According to r2SCAN meta-GGA, a neutral Hᵢ center in CrB-type nickel monoboride (B-rich environment, 24 atoms per supercell) (remark: doubtful: it includes the strain energy of another functional's geometry) has a ΔE_f of 1.4 eV.
According to GGA-PBE, the (11-20) face of TaNbFe₄Al₂ (space group R-3m, #166) (8.4 Å thick film) (remark: doubtful) has a γ_surf of 2.7 J m⁻².
According to GGA-PBEsol, Co6Cu (space group R-3m) has an electronic density of states near the Fermi level (within about 0.2 eV) of 0.966 states/eV per atom, a DOS spin polarization near E_F of -67.34 % and a largest on-site spin moment of 1.655 Bohr magnetons.
According to PBE+D3(BJ), an I_{Te} center (next to 3 Mn) in MnBi₂Te₄ (space group R-3m, #166) (1 out of 16) has a lattice constant a of 4.276 Å, a c of 40.49 Å, a mean distance between the dopant and its 3 nearest neighbours of 3.004 Å and a lattice volume change on a per-atom basis of 0.199 %.
According to r2SCAN meta-GGA, W2MoSi6 (space group C2/m) has a lattice constant a of 8.443 Å, a b of 3.206 Å and a c of 9.634 Å.
At the MACE-MPA-0 (machine-learned potential) level, CrZrN₂ (space group P4/mmm, #123) shows a lowest zone-center optical phonon frequency (negative if imaginary) of 128.6 cm⁻¹.
According to GGA-PBEsol, lithium sodium carbonate (NaLiCO₃) (space group C2/m, #12) has a V/N of 11 Å³/atom. Experiment gives NaLiCO3 (P1) a volume of 10.78 Å³/atom (295 K, diffraction).
At the GGA-PBE level, a two-dimensional (2D) nanosheet of TiCrBr₃Cl₃ (remark: doubtful) shows an electron affinity (EA) of 5.0 eV.
According to r2SCAN meta-GGA, WCoIr (space group Imma, #74) (remark: doubtful) has a V/N of 14 Å³/atom.
According to GGA-PBEsol, the (110) surface of W6C5 (space group C2/m) (4.4 Å film) has an electronic density of states near the Fermi level (within about 0.2 eV) of 0.547 states/eV per atom.
According to r²SCAN+rVV10, a two-dimensional (2D) nanosheet of SnSSe (space group P6₃mc, #186) (thickness 1 layer) (remark: doubtful) has an ionization potential (IP) of 6.6 eV.
At the GGA-PBEsol level, Si₅C (space group P-6m2, #187) shows an electronic density of states near the Fermi level (within about 0.4 eV) of 0.164 states/eV per atom.
According to GGA-PBEsol, the (100) face of NbMoAs₄ (space group C2/m, #12) (12.6 Å thick film) has a work function φ of 4.8 eV.
According to PBE+D3(BJ), a two-dimensional (2D) nanosheet of MoSeTe (space group R3m, #160) (2-layer-thick film) has a computed lowest direct bandgap of 0.916 eV.
At the rSCAN level, the (010) face of TiNiAl₄ (space group Amm2, #38) (3.9 Å thick film) shows an electronic density of states near the Fermi level (within about 0.2 eV) of 0.566 states/eV per atom.
According to DFT-LDA, Ni substituting for Co (6-fold site) in Co9S8 (space group I4/mmm) (1 in 18) has an electronic density of states near the Fermi level (within about 0.4 eV) of 0.461 states/eV per atom.
At the GGA-PBE level, wurtzite mercury sulfide (remark: doubtful: it includes the strain energy of another functional's geometry) shows a ΔH_f of -0.2 eV/atom. When HgS (phase not stated) is measured, the formation enthalpy is -58.2 kJ/mol (298 K).
According to r2SCAN meta-GGA, the (110) face of half-Heusler ScAuSn (6.9 Å thick film) has a γ_surf of 1.4 J m⁻².
According to GGA-PBEsol, a neutral V_{Si} center (site 3 of 4) in TiPt₃Si₄ (space group Pm, #6) (32-atom supercell, referenced to the pure elements) has a ΔE_f of 2.1 eV.
At the MACE-MPA-0+D3(BJ) (machine-learned potential) level, ScInGa₂O₆ (space group R3, #146) shows a ΔH_f of -2.4 eV/atom.
According to MACE-MPA-0 (machine-learned potential), an O_{C} center (site 1 of 4) in HfTa₄NbC₆ (space group P2/m, #10) (1 out of 12) has a substitutional energy of -2.0 eV.
According to GGA-PBEsol, TiGeO₄ (space group Cmmm, #65) has a K_0 of 227 GPa.
At the GGA-PBE level, a Bi_{Ge} center in ordered Si₀.₅Ge₀.₁₂₅Sn₀.₃₇₅ (space group Cm, #8) (1 out of 4) shows an electronic density of states near the Fermi level (within about 0.4 eV) of 0.140 states/eV per atom.
At the rev-vdW-DF2 level, V substituting for Pb in TiPbS2Se2 (space group P3m1) (1 in 4) shows an electronic density of states near the Fermi level (within about 0.4 eV) of 0.476 states/eV per atom.